Within DFT (PBEsol), HfMoN2 in P-6m2 (+0.8% uniaxial strain along [1-100]) is found to have a volume per atom of 12.4 A^3/atom. Lu4PdGe8 in Pmm2 (at 2.5 GPa) was studied in DFT (PBE), where its volume per atom equals 19.6 A^3/atom. Within DFT (PBEsol), Sn2CO2 in I-4m2 (at 6 GPa) is found to have a volume per atom of 13.5 A^3/atom. Within DFT-LDA, Cu2AuSb in F-43m is found to have a volume per atom of 16.0 A^3/atom. SnGeSi4 in P3m1 (+0.75% uniaxial strain along [1-100]) was studied in GFN1-xTB (tight binding), where its volume per atom equals 23.9 A^3/atom. NaNbS2 in P63/mmc (-3.6% biaxial strain in the (10-10) plane) was studied in r2SCAN meta-GGA, where its volume per atom equals 17.0 A^3/atom. In the lab, unstrained NaNbS2 (P63/mmc) shows a volume of 17.81 Å³/atom (diffraction). AgCu in P4/mmm (-3% uniaxial strain along [001]) was studied in r2SCAN meta-GGA, where its volume per atom equals 14.4 A^3/atom. Within DFT (PBE), SrCaTi2O6 in I-42m (-0.5% uniaxial strain along [110]) is found to have a volume per atom of 11.9 A^3/atom. Sr2ZrSnO6 in P4/mbm was studied in SevenNet-l3i5 (machine-learned potential), where its volume per atom equals 14.1 A^3/atom. Within PET-MAD-S 1.6+D3(BJ) (machine-learned potential), In4N3Cl3 in Cm (-0.5% biaxial strain in the (001) plane) is found to have a volume per atom of 20.3 A^3/atom. MgZnO2 in P3m1 was studied in DFT (PBE), where its volume per atom equals 12.3 A^3/atom. Within PET-MAD-S 1.6 (machine-learned potential), Y6ScInN8 in C2/m (-1.2% uniaxial strain along [001]) is found to have a volume per atom of 13.9 A^3/atom.